Computed values

Pd5Se (C2/m), (100) surface, 15.4 Å film; r²SCAN; surface formation energy: 1.35 J m-2
Mg2In9Ga (P4/mmm); optB88-vdW; average DOS within approximately ±0.4 eV of the Fermi level: 0.428 states/eV per atom
chalcopyrite AgAlS2 (I-42d); r²SCAN; theoretical largest spacing between adjacent energy levels near the Fermi level: 2.505 eV; theoretical HOMO-LUMO gap: 2.505 eV [measured: band gap 3.19 eV (the energy of the direct band-edge exciton, at 300 K, by thermoreflectance spectroscopy, on a single crystal)]
RuTa₂Sc(010) surface (Immm, orthorhombic), d_slab = 6.7 Å; PBEsol; average DOS within approximately ±0.2 eV of the Fermi level: 1.053 states/eV per atom
ruthenium trioxide (RuO₃) (P6₃22, hexagonal); OFR2; average DOS within approximately ±0.4 eV of the Fermi level: 0.451 states/eV per atom
beta-aluminum titanate (Cmcm, orthorhombic), aluminum-site indium, 1 in every 12 substituted; HSE06; ΔE_sub: 4.74 eV
ordered ScP₀.₅As₀.₅ (P4/mmm, tetragonal), neutral hydrogen at an interstitial site, 32-atom simulation cell; PBEsol; average DOS within approximately ±0.4 eV of the Fermi level: 0.166 states/eV per atom
Fe₃Si₄(010) surface (C2/m, monoclinic), d_slab = 9.0 Å; HISS; theoretical E_gap: 0.00 eV
Zn₄CdSe₄Te(010) surface (Imm2, orthorhombic), d_slab = 6.2 Å; HSE06; surface formation energy: 0.35 J m-2
Fe₃SrBa₂O₉ (P3̄m1, trigonal); PBEsol; formation enthalpy: -2.05 eV atom⁻¹
YZn4Ga2 (Cmmm), (110) surface, 7.7 Å film; r²SCAN; average DOS within approximately ±0.2 eV of the Fermi level: 0.336 states/eV per atom
TlKTe₂ (I4/mcm, tetragonal), thallium-site indium, 1 in every 8 substituted; r²SCAN; ΔE_sub: -0.90 eV
SnAg₂Ca(100) surface (Pmmn, orthorhombic), d_slab = 12.2 Å; LDA; vacuum work function: 4.02 eV
Ca4PrB3O10 (Cm), neutral B vacancy (site 1 of 2), 36-atom cell; r²SCAN; theoretical HOMO-LUMO gap: 0.131 eV
MgP₂H₁₀O₁₀ (P1̄, triclinic); HSE06+D3; a-axis lattice constant: 5.047 Å; b-axis length: 6.578 Å; c lattice constant: 7.025 Å
SrAsH (R3m, rhombohedral), neutral hydrogen-site vacancy, relative to the pure elements, supercell of 48 atoms; PBEsol; defect formation enthalpy ΔHf: 0.62 eV